Calculated properties

When BeWN₂ (space group No. 160) is calculated with DFT (r2SCAN), the formation enthalpy is -0.91 eV/atom. When Cu2AuTaTe4 (space group P-42m) (temperature: 900, bands: hse06, carriers: electrons, doping: 19) is calculated with AMSET without the carriers' screening of phonons (r2SCAN's bands fitted to HSE06's, with spin-orbit coupling), the thermoelectric power from AMSET for 10¹⁹ electrons/cm³ at 900 K is -486 μV K⁻¹, the maximum n-type power factor at 900 K (AMSET) is 25.0 μW/(cm K²), the maximum n-type power factor along the best axis at 900 K (AMSET) is 32.0 μW/(cm K²), the ratio of the maximum n-type power factor along the best axis to the worst-axis power factor at the same carrier concentration (AMSET, 900 K) is 2.9 and the peak n-type ZT at 900 K with an assumed lattice thermal conductivity is 1.25. When FeTi₂NbO₈ (space group No. 38) is calculated with r2SCAN+U, the mass density is 4.77 g/cm^3 and the decomposition energy ΔE_d (compound minus competing phases) is 23 meV atom⁻¹. When the (101̄0) face of RuOs₃ (space group No. 194) is calculated with DFT (r2SCAN), the γ_surf is 3.54 J/m2. We ran r2SCAN, from the Fermi surface on Ta₄Be₂C₅ (space group No. 164) and found that its average plasma frequency is 4.68 eV. We ran r2SCAN+U on RhVO4 (space group Cmcm) and found that its shear modulus is 56 GPa and its Young's modulus is 142 GPa. We ran r2SCAN+rVV10 on orthorhombic GeS (space group Pnma) and found that its mass density is 4.15 g/cm^3, its decomposition energy ΔE_d (compound minus competing phases) is 28 meV atom⁻¹ and its cohesive energy is 3.84 eV/atom. In the lab, it shows a density of 4.2 g/cm³ (orthorhombic, B16 type) and a cohesive energy of 715 kJ/mol, or 3.71 eV per atom (heats of formation). When the (102) face of HfCu (space group No. 129) is calculated with r2SCAN+D4, the γ_surf is 2.10 J/m2. When Sr₃BN₃ (space group No. 123) (temperature: 900, bands: hse06, carriers: electrons, doping: 19) is calculated with strained cells' stresses (r2SCAN), the longitudinal elastic constant supplied to AMSET is 100 GPa. We ran DFT (r2SCAN) on corundum-type V2O3 (space group R-3c) and found that its cell volume per atom is 9.9 A^3/atom. As measured, it has a volume of 9.91 Å³/atom (diffraction). We ran DFT (r2SCAN) on Mg₂HgIn₂SnGe₂P₈ (space group No. 81) and found that its mass density is 4.32 g/cm^3, its decomposition energy ΔE_d (compound minus competing phases) is 31 meV atom⁻¹ and its cohesive energy is 3.22 eV/atom. We ran DFT (r2SCAN) on Ca2Hf3Ti3O14 (space group C2/c) and found that its formation enthalpy is -3.58 eV/atom. We ran hybrid DFT (HSE06) on KBeBAs₂ (space group No. 119) and found that its computed VBM–CBM gap is 0.32 eV. When FeOs₂GaAlSi₃ (space group No. 2) is calculated with DFT (r2SCAN), the net spin moment is 0.00 μB/atom. When α-CuNb₂O₆ is calculated with r2SCAN+U, the mass density is 5.57 g/cm^3 and the decomposition energy ΔE_d (compound minus competing phases) is -8 meV atom⁻¹. In experiments on CuNb2O6 (phase not stated), the density is 5.6 g/cm³. When La₂HgThO₆ (space group No. 166) is calculated with DFT (r2SCAN), the bulk modulus is 120 GPa. We ran DFT (r2SCAN) on MgZn3Sb4 (space group P21) (temperature: 300) and found that its largest eigenvalue of κ_lat (r2SCAN, phonon BTE, T = 300 K) is 1.92 W/m·K, its average LTC at 300 K excluding isotope scattering, from r2SCAN Boltzmann transport calculations is 1.84 W/m·K, its four-phonon scattering rate of heat-carrying phonons normalized to their total rate at 300 K (Boltzmann equation, r2SCAN functional) is 7.4 %, its phonon MFP at 50% of cumulative κ_L at 300 K from the Boltzmann transport equation with r2SCAN is 73.6 nm, its a-axis lattice thermal conductivity at 300 K (r2SCAN, phonon BTE) is 1.80 W/m·K and its BTE-calculated b-direction phonon thermal conductivity κ_ph at 300 K in r2SCAN is 1.86 W/m·K. We ran PBEsol with the coupling to phonons on LiAl₇ (space group No. 225) and found that its electronic specific heat coefficient γ is 9.39 mJ/(mol K²). We ran DFT (r2SCAN) on TiNi₃ (space group No. 194) and found that its Fermi velocity is 2.51 10⁵ m/s. When AgZn₂InS₄ (space group No. 82) (carriers: holes) is calculated with hybrid DFT (HSE06), the minimum vertical separation between the two highest valence bands near the VBM (HSE06) is 0.01 eV. When the (171) face of Mg₅Hf₇Zr₂N₁₄ (space group No. 12) is calculated with DFT (r2SCAN), the γ_surf is 1.43 J/m2. We ran r2SCAN+rVV10 on RhIrS₃ (space group No. 148) and found that its shear modulus is 89 GPa and its Young's modulus is 228 GPa. We ran G₀W₀@r2SCAN, with spin-orbit coupling where it matters, at 300 K on BeGa₂S₄ (space group No. 82) and found that its valence-band density of states mass from G₀W₀ is 1.37 m_e. We ran DFT (r2SCAN) on Ta2B (space group I4/m) and found that its formation enthalpy is -0.59 eV/atom. When CsKI2 (space group R-3m) is calculated with r2SCAN+rVV10, the bulk modulus is 12 GPa. When delta-AlO(OH) (space group No. 31) is calculated with DFT (r2SCAN), the electronic dielectric constant is 3.01, the minimum optical phonon frequency at q = 0 is 286 1/cm, the highest Γ-point phonon frequency including LO–TO splitting is 2934 1/cm and the mean wavenumber of the polar vibrational modes is 447 1/cm. When SbAs₉Cl₂₆ (space group No. 1) is calculated with G₀W₀@r2SCAN, the computed difference between the direct and fundamental G0W0 band gaps without excitonic effects is 0.00 eV. When ZrZn₃ (space group No. 221) is calculated with DFT-PBEsol, the shear modulus is 48 GPa and the Young's modulus is 126 GPa. When MnFe₂ (space group No. 227) (j: 0.6, double counting: fixed, bands: r2scan, kelvin: 600) is calculated with r2SCAN+DMFT at 600 K with J = 0.6 eV and a fixed double counting, paramagnetic, with an assumed rate for phonons, the ρ (paramagnetic, DMFT, T = 600 K) is 78 uOhm cm and the Seebeck coefficient S of the paramagnetic phase at T = 600 K from DMFT is -11 μV K⁻¹. We ran DFT (r2SCAN) on Zn₃GaAl₄ (space group No. 156) and found that its net spin moment is 0.00 μB/atom. When Li₂WN₂ (space group No. 194) is calculated with DFT (r2SCAN), the net spin moment is 0.00 μB/atom. We ran r2SCAN+rVV10 on the (141) face of Cs₂RbInBiAs (space group No. 46) and found that its γ_surf is 0.28 J/m2.